{"compound": "orthorhombic rubidium tantalum telluride Rb3TaTe4", "space_group": "Pnma", "method": "r2SCAN+rVV10", "volume [Å³ per atom]": 42}
{"compound": "triclinic InRh2RuCrAs12", "space_group": "P-1", "system": "interstitial H", "method": "r²SCAN", "E_b of one added H atom [eV]": -0.57, "V(host + one H atom) − V(host) [Å3]": 2.9, "Δμ_tot of the cell upon incorporation of a single H atom [μB]": -0.72}
{"compound": "ThHfN2", "space_group": "R-3m", "system": "(10-11) surface", "method": "r²SCAN", "work function [eV]": 3.3}
{"compound": "trigonal aluminum chromium telluride Al7Cr3Te14", "space_group": "P-3", "method": "r2SCAN+U+rVV10", "density ρ [g cm⁻³]": 4.86, "energy above the convex hull of competing phases [meV/atom]": 29, "N(E_F) [per eV per atom]": 0.15}
{"compound": "orthorhombic iron cobalt germanide Fe5Co4Ge", "space_group": "Cmmm", "method": "r²SCAN", "modulus of rigidity (G) [GPa]": 107, "Young's modulus E [GPa]": 271}
{"compound": "monoclinic Dy4O5S", "space_group": "P2/m", "method": "r²SCAN", "remark": "4f levels left out", "theoretical bandgap energy [eV]": 2.7}
{"compound": "DyPaO4", "space_group": "I41/amd", "system": "ion: Cu, by: interstitial, directions: 1", "method": "a search for hops corrected in HSE06 (with a learned potential, which alone relaxed some or all structures)", "HSE06 migration barrier of interstitial Cu along the lowest-energy path [eV]": 2.16}
{"compound": "tetragonal Cr-Fe-Sn compound CrFeSn4", "space_group": "I422", "method": "r²SCAN", "heat of formation [eV atom⁻¹]": 0.1}
{"compound": "tetragonal CeB2C2", "space_group": "P4/mbm", "method": "r²SCAN", "heat of formation [eV atom⁻¹]": -0.5}
{"compound": "rhombohedral hafnium gallium lead carbide Hf6Ga2Pb3C3", "space_group": "R-3m", "method": "r²SCAN", "bulk modulus B_0 [GPa]": 107}
{"compound": "rhombohedral CuNO3", "space_group": "R-3c", "method": "r²SCAN", "theoretical direct band gap [eV]": 0.59}
{"compound": "cubic Rb2Ni2S3O12", "space_group": "P213", "method": "r2SCAN+U", "remark": "the magnetic order is undecided", "max. atomic moment [μB]": 1.76, "volume magnetization μ_0M [T]": 0.00, "energy change from FM to the most stable non-FM ordering [meV per magnetic atom]": -2}
{"compound": "trigonal Nb4P2N3", "space_group": "P-3m1", "method": "r²SCAN", "magnetic moment per atom [Bohr magnetons per atom]": 0.0}
{"compound": "SiTe", "space_group": "P21/c", "method": "r2SCAN+rVV10", "theoretical bandgap energy [eV]": 0.2, "experiment": "SiTe (amorphous): optical gap = 1.24 eV (mobility edge to mobility edge transition, pump-probe reflectivity)"}
{"compound": "monoclinic strontium zirconium tungsten nitride SrZrW2N6 (1 0 0) surface", "space_group": "C2/c", "method": "r²SCAN", "γ_surf [J m-2]": 1.4}
{"compound": "rhombohedral magnesium hafnium arsenide MgHfAs2", "space_group": "R-3m", "method": "GGA-PBEsol", "volume [Å³ per atom]": 20}
{"compound": "tetragonal copper indium selenide CuInSe2", "space_group": "P4/m", "method": "r2SCAN+rVV10", "volume [Å³ per atom]": 28, "experiment": "CuInSe2 (I-42d): volume = 24.30 Å³/atom (293 K, diffraction)"}
{"compound": "tetragonal Ti-Cd-Al compound Ti3Cd2Al", "space_group": "P4mm", "method": "r²SCAN", "bulk modulus B_0 [GPa]": 97}
{"compound": "tetragonal cesium palladium selenide CsPd2Se2", "space_group": "I4/mmm", "method": "r²SCAN", "heat of formation [eV atom⁻¹]": -0.6}
{"compound": "tetragonal nickel copper zinc nitride Ni5CuZn2N", "space_group": "P4/mmm", "method": "r²SCAN", "magnetic moment per atom [Bohr magnetons per atom]": 0.0}
{"compound": "monoclinic Fe-Rh-Pt-Al compound Fe2RhPt2Al (1 1 1) surface", "space_group": "P2/m", "method": "r²SCAN", "work function [eV]": 4.9}
{"compound": "α-OsP4", "method": "r²SCAN", "magnetic moment per atom [Bohr magnetons per atom]": 0.0}
{"compound": "triclinic Zn15Mg3Ge2F40", "space_group": "P-1", "method": "HSE", "volume [Å³ per atom]": 12}
{"compound": "monoclinic iridium germanide IrGe2 (0 0 1) surface", "space_group": "P2/m", "method": "RPA, on RPBE's structures", "hydrogen adsorption energy in the random phase approximation [eV]": -0.29}